## scandium palladium fluoride (ScPdF₆) [P1̄, No. 2]
HSE06 results
V/N: 14.9 Å3/atom

## Ca₂GeSe₃ [P3̄m1, No. 164]
PBEsol results
V/N: 24.3 Å3/atom

## AgIn₃Sb₂Te₂ [P4̄m2, No. 115]
HISS+SOC results
V/N: 34.1 Å3/atom

## KRbCl₂F₂ [Cmcm, No. 63]
r²SCAN results
V/N: 23.4 Å3/atom

## indium gallium aluminum antimonide (InGaAl₂Sb₄) [Cm, No. 8]
MACE-MPA-0 (machine-learned potential) results
V/N: 31.3 Å3/atom

## delafossite PdCoO2 [R-3m]
PET-MAD-S 1.6 (machine-learned potential) results
V/N: 10.2 Å3/atom

## D019 Ni₃Sn
r2SCAN+SOC results
V/N: 12.5 Å3/atom
observed: volume 12.89 Å³/atom (diffraction)

## Ag4TeS7 [P1], +2.4% biaxial strain in the (001) plane
PET-OMat-S (machine-learned potential) results
V/N: 24.7 Å3/atom